DFT results

Calculations on monoclinic C2H8N2 in No. 14 (at 2 GPa) with MACE-MPA-0+D3(BJ) (machine-learned potential) yield a volume of 7.3 Å^3/atom. In the lab, C2H8N2 (P21/c) at ambient pressure shows a volume of 6.70 Å³/atom (296 K, diffraction).